Calculated properties

Compound & Symmetry & Case & Method & Remark & Calculated bandgap energy [eV] & experiment \\
\hline
hexagonal lithium chloride & P6₃mc & - & HSE06@PBE & - & 7.30 & LiCl (Fm-3m): optical gap = 8.6 eV (lowest absorption peak) \\
ZrTa3Nb4N8 & P3m1 & +1.5% biaxial strain in the (0001) plane, other dimensions held & WC & - & 0.00 & - \\
low cristobalite (silica) & - & - & HSE06@PBE & - & 7.37 & SiO2 (amorphous, fused silica): band gap = 9.0 eV (298 K) \\
ScAlO3 & R32 & - & revTPSS & - & 4.63 & - \\
cubic Ba₂SnPbO₆ & Fm3̄m & -0.8% biaxial strain in the (110) plane & GGA-PBEsol & - & 0.00 & - \\
Ca3La3CdPb & R-3m & - & GGA-PBEsol & - & 0.00 & - \\
B2 ScRu & Pm3̄m & at 4 GPa & TPSS & - & 0.00 & - \\
Sb2S3 & - & sheet & TPSS & - & 0.75 & - \\
rock-salt ZnS & Fm-3m & - & r²SCAN & doubtful: the gap is so narrow that the bands may be crossed or inverted & 0.13 & ZnS (β, F-43m): band gap = 3.6 eV (0 K) \\
trigonal Zn₃S₂Se & P3m1 & at 4 GPa & GGA-PBE & - & 1.63 & - \\
Cs6AuCuO2 & P-6m2 & - & GGA-PBEsol & - & 1.56 & - \\
trigonal Al₅InSb₆ & P31m & +2% biaxial strain in the (0001) plane, other dimensions held & GGA-PBE & - & 0.59 & - \\
3R-tungsten disulfide & R3m & - & PBE0@PBE & - & 2.00 & optical gap = 2.07 eV (3R) \\
cubic FePdAgIn & F4̄3m & - & LAK & - & 0.00 & - \\
R8 Si & R-3 & -2% biaxial strain in the (0001) plane & SCC-DFTB (tight binding) & - & 0.53 & unstrained Si (phase not stated): band gap = 1.1 eV (indirect, bulk) \\
tetragonal InBN₂ & P4̄m2 & - & GW (G0W0@PBE) & - & 1.43 & - \\